Simulation summary

We ran PET-MAD-S 1.6 (machine-learned potential) on GeSiO4 (C2) (-3% biaxial strain in the (001) plane) and found that its V/N is 14.6 Å3/atom.
We ran PBEsol on Hf3Ti5Si8 (Pmm2) (at 5 GPa) and found that its V/N is 15.0 Å3/atom.
We ran GFN1-xTB (tight binding) on In2GaAlP4 (P3m1) (P3m1 ordering, 10% unlike pairs) and found that its V/N is 23.9 Å3/atom.
We ran PBE+U on Li2Ag2VO4 (Amm2) and found that its V/N is 14.7 Å3/atom.
When GaAlN2 (P-4m2) is calculated with PBEsol, the V/N is 10.9 Å3/atom.
We ran PBE+D3(BJ) on BiVS4 (P2/m) (+3% biaxial strain in the (100) plane) and found that its V/N is 20.9 Å3/atom.
When NbFeP (F-43m) is calculated with PET-OMat-S (machine-learned potential), the V/N is 14.4 Å3/atom.
We ran PBEsol on Ti4CN3 (Cmmm) and found that its V/N is 9.5 Å3/atom.
We ran PBEsol on Al4AsSb3 (Amm2) and found that its V/N is 27.5 Å3/atom.
We ran PBE on Pt2CuAl (P4/mmm) and found that its V/N is 14.1 Å3/atom.
When Co6TiSiGe5 (P6mm) (at 15 GPa) is calculated with PET-OMat-S (machine-learned potential), the V/N is 11.9 Å3/atom.
We ran PET-OMat-S (machine-learned potential) on α-Al2O3 (R-3c) (at 3 GPa) and found that its V/N is 8.6 Å3/atom. As measured, Al2O3 (R-3c) at ambient pressure has a volume of 8.47 Å³/atom (diffraction).
When Co4NiSi10 (I4/m) is calculated with PBE, the V/N is 12.9 Å3/atom.
We ran EAM (force field) on PdAu (R-3m) (-1% (0001) biaxial strain) and found that its V/N is 15.7 Å3/atom.
We ran PBEsol on KLaSn2O6 (P4/mmm) and found that its V/N is 13.3 Å3/atom.
We ran PBEsol on HfSi3O8 (C222) and found that its V/N is 9.9 Å3/atom.
When In2GaAs3 (P3m1) (P3m1 ordering, 17% unlike pairs) is calculated with GFN1-xTB (tight binding), the V/N is 26.1 Å3/atom.
When Sr2ZrRuO6 (I4/m) is calculated with MACE-MPA-0 (machine-learned potential), the V/N is 13.5 Å3/atom.
We ran PBE+U on NaLiCrO3 (P1) and found that its V/N is 9.9 Å3/atom.
When Li2CdZnF6 (R3) (-0.5% biaxial strain in the (11-20) plane) is calculated with PBEsol, the V/N is 11.0 Å3/atom.
When Li6CS (P-6m2) is calculated with PET-OMat-S (machine-learned potential), the V/N is 12.3 Å3/atom.
When alpha-germanium(II) selenide is calculated with r2SCAN+rVV10, the V/N is 23.8 Å3/atom. Measurements on it find a volume of 22.91 Å³/atom (diffraction).
When Cs2SrV4O12 (P4/mmm) (at 3 GPa) is calculated with PBE, the V/N is 18.1 Å3/atom. Experiment gives Cs2SrV4O12 (P4/mmm) at ambient pressure a volume of 18.41 Å³/atom (diffraction).
When calcium magnesium nitride (P-3m1) is calculated with PET-OMat-S (machine-learned potential), the V/N is 13.4 Å3/atom.
When HfWSi4 (Cmmm) is calculated with PBEsol, the V/N is 14.5 Å3/atom.
When BaSr3Pb4 (Cm) is calculated with PET-MAD-S 1.6 (machine-learned potential), the V/N is 38.2 Å3/atom.
We ran PET-OMat-S (machine-learned potential) on tin triphosphide (R-3m) (+3% [0001] uniaxial strain) and found that its V/N is 21.8 Å3/atom. In experiments on unstrained SnP3 (R-3m), the volume is 20.65 Å³/atom (diffraction).
We ran MACE-MPA-0 (machine-learned potential) on Pb6ZnS7 (R-3m) and found that its V/N is 25.5 Å3/atom.
When zinc-blende aluminium arsenide is calculated with PET-OMAD-S+D3(BJ) (machine-learned potential), the V/N is 22.2 Å3/atom. Experiment gives it a volume of 22.67 Å³/atom (diffraction).
When Ta2W2Mo3 (C2/m) is calculated with PET-OMat-S (machine-learned potential), the V/N is 16.5 Å3/atom.
We ran r2SCAN on Na2La2Si3O10 (I4/mmm) (-2.4% (001) biaxial strain) and found that its V/N is 10.5 Å3/atom.
We ran PBEsol on CuAlC2O6 (R-3) and found that its V/N is 9.0 Å3/atom.